Simulation summary

Crystal, Space group, System, Method, Remark, Result, measured
chalcopyrite copper thiogallate, "I-42d, tetragonal", -, DFT-LDA, the highest of several in any direction, LO phonon at Γ 390 cm⁻¹, -
full-Heusler Mn2VAl, -, -, vdW-DF-cx, -, spin moment of Mn 1.32 μB; spin moment of V 0.65 μB, "ordered moment 1.5 μB (L21, for Mn, 298 K, neutron powder diffraction), ordered moment 0.9 μB (for V, by neutron diffraction)"
vacancy-ordered double perovskite cesium hexaiodotellurate(IV), -, after r2SCAN+rVV10 structural relaxation, QSGW, -, theoretical least direct gap 3.18 eV, -
rock-salt lead monoselenide, "Fm-3m, cubic", -, vdW-DF-cx, -, isotropic shear modulus 29.8 GPa; isotropic Young's modulus 75.6 GPa; isotropic Poisson's ratio 0.268; elastic constant C11 142 GPa; elastic constant C12 10.3 GPa; elastic constant C13 10.3 GPa, "shear modulus 26.2 GPa (isotropic average of measured elastic constants), Young's modulus 64.8 GPa, Poisson's ratio 0.27 (polycrystal, PECS sintered), C11 124 GPa (cubic), C12 19 GPa (cubic)"
β-cesium sulphate, -, -, revPBE, the highest polar mode's, TO phonon at Γ 1056 cm⁻¹, -
K3Cr2P3S12, P21/c, -, RPBE, it relaxed far from the starting structure, lattice constant a 10.493 Å; lattice constant b 13.344 Å; lattice constant c 19.880 Å; cell angle β 113.43 degrees, -
manganese metatitanate-I, -, -, RPBE, the highest polar mode's, TO phonon at Γ 622 cm⁻¹, -
tetragonal trinickel phosphide, -, -, OFR2, -, net magnetic moment 0.00 μB per atom, -